tungsten(IV) sulfide, sheet, -1.5% in-plane uniaxial strain perpendicular to the shortest lattice vector by PBE -> electron work function 5.61 eV
Ca$_3$GeS (space group Imma), -3% strain applied along the [010] axis by r2SCAN -> calculated band gap 0.83 eV
MoNbN$_2$ (space group P-6m2), [0001], [11-20] shear strain component = +2.25% by PBE -> calculated band gap 0.00 eV
layered Li$_2$MnO$_3$ (space group C2/m), +0.8% strain applied along the [010] axis by LDA -> average volume per atom 7.8 Å3/atom; vs observed: unstrained Li2MnO3 (C2/m): volume = 8.24 Å³/atom (diffraction)